* Co$_5$Fe$_6$Ni (space group Pmmm, orthorhombic): PBE E$_f$ -0.04 eV atom⁻¹
* BInN$_2$ (space group P$\bar{6}$m2, hexagonal): PET-OMat-S (machine-learned potential) (remark: doubtful: it includes the strain energy of another functional's geometry) E$_f$ 1.13 eV atom⁻¹
* double perovskite CoIrLa$_2$O$_6$: PBE+U E$_f$ -2.59 eV atom⁻¹
* Cu$_2$Se$_2$Tl (space group I4/mmm, tetragonal): PBEsol E$_f$ -0.24 eV atom⁻¹ [expt.: formation enthalpy -118.6 kJ/mol (298 K, EMF of cells with a Cu+ solid electrolyte)]
* ordered Hf$_{0.25}$Zr$_{0.75}$Se$_2$ (space group Amm2, orthorhombic): LAK (remark: doubtful: it includes the strain energy of another functional's geometry) E$_f$ -1.16 eV atom⁻¹
* ordered TaWS$_{3.5}$Se$_{0.5}$ (space group P3m1, trigonal): PBE (remark: doubtful: it includes the strain energy of another functional's geometry) E$_f$ -0.93 eV atom⁻¹
* GeHg$_3$Ni$_2$ (space group Fd$\bar{3}$m, cubic): PBE E$_f$ 0.09 eV atom⁻¹
* Al$_4$Mo (space group Immm, orthorhombic): PBEsol E$_f$ 0.15 eV atom⁻¹
* MoTi (space group Cmmm, orthorhombic): PBE E$_f$ -0.07 eV atom⁻¹
* BiNbO$_6$Pb$_2$ (space group P4/mmm, tetragonal): LDA (remark: doubtful: it includes the strain energy of another functional's geometry) E$_f$ -1.71 eV atom⁻¹
* CN$_2$Nb$_2$W (space group Ima2, orthorhombic): vdW-DF-cx (remark: doubtful: it includes the strain energy of another functional's geometry) E$_f$ -1.08 eV atom⁻¹
* ordered Hf$_{0.25}$Zr$_{0.25}$Ti$_{0.5}$S$_2$ (space group Pmm2, orthorhombic): r2SCAN E$_f$ -1.56 eV atom⁻¹
* Ca$_2$CrO$_6$Ti (space group P4/mmm, tetragonal): PBEsol E$_f$ -2.81 eV atom⁻¹
* Au$_5$HgO$_6$Sb (space group P$\bar{3}$1c, trigonal): PBE (remark: doubtful) E$_f$ -0.29 eV atom⁻¹
* AgGaNi$_8$Zr$_2$ (space group R3m, rhombohedral): PBE E$_f$ -0.40 eV atom⁻¹
* BiSb (space group P63/mmc): PBE+D3(BJ) E$_f$ 0.08 eV atom⁻¹
* AgCu$_2$Sn (space group Fm$\bar{3}$m, cubic): PBE E$_f$ 0.06 eV atom⁻¹
* Ge$_2$Ru$_2$Th (space group I4/mmm, tetragonal): r2SCAN+rVV10 E$_f$ -0.76 eV atom⁻¹
* InAlPSb (space group Pmm2): PBEsol E$_f$ -0.17 eV atom⁻¹
* CdSnBr6 (space group R3): r2SCAN+rVV10 (remark: doubtful: it includes the strain energy of another functional's geometry) E$_f$ -1.08 eV atom⁻¹
* Pd2NiSi6 (space group Immm): MACE-MPA-0 (machine-learned potential) E$_f$ -0.24 eV atom⁻¹
* Hf3CN2 (space group Immm): revPBE (remark: doubtful: it includes the strain energy of another functional's geometry) E$_f$ -1.56 eV atom⁻¹
* Bi$_2$O$_2$Te (space group R3m, rhombohedral): MACE-MPA-0 (machine-learned potential) (remark: doubtful: it includes the strain energy of another functional's geometry) E$_f$ -0.77 eV atom⁻¹
* HfSnO4 (space group P-4m2): r2SCAN (remark: doubtful: it includes the strain energy of another functional's geometry) E$_f$ -2.80 eV atom⁻¹
* Cl$_2$FeN$_2$V (space group P$\bar{6}$m2, hexagonal): rev-vdW-DF2 E$_f$ -0.47 eV atom⁻¹
* Ag$_4$CuIn$_2$Pd (space group Pmm2, orthorhombic): WC (remark: doubtful: it includes the strain energy of another functional's geometry) E$_f$ -0.10 eV atom⁻¹
* Pb$_3$Si$_3$Sn$_2$ (space group Cm, monoclinic): PET-OMat-S (machine-learned potential) E$_f$ 0.34 eV atom⁻¹
* Ta6O13 (space group C2/m): PBE E$_f$ -2.66 eV atom⁻¹
* AlGa$_5$N$_6$ (space group R3, rhombohedral): LDA (remark: doubtful: it includes the strain energy of another functional's geometry) E$_f$ -1.12 eV atom⁻¹
* BrGa$_2$Sb (space group P$\bar{6}$m2, hexagonal): MACE-MPA-0 (machine-learned potential) (remark: doubtful: it includes the strain energy of another functional's geometry) E$_f$ -0.19 eV atom⁻¹
* HfN$_2$W (space group P$\bar{3}$m1, trigonal): PBEsol E$_f$ -0.94 eV atom⁻¹
* C$_2$HgInSc (space group P$\bar{4}$m2, tetragonal): PBE E$_f$ 0.89 eV atom⁻¹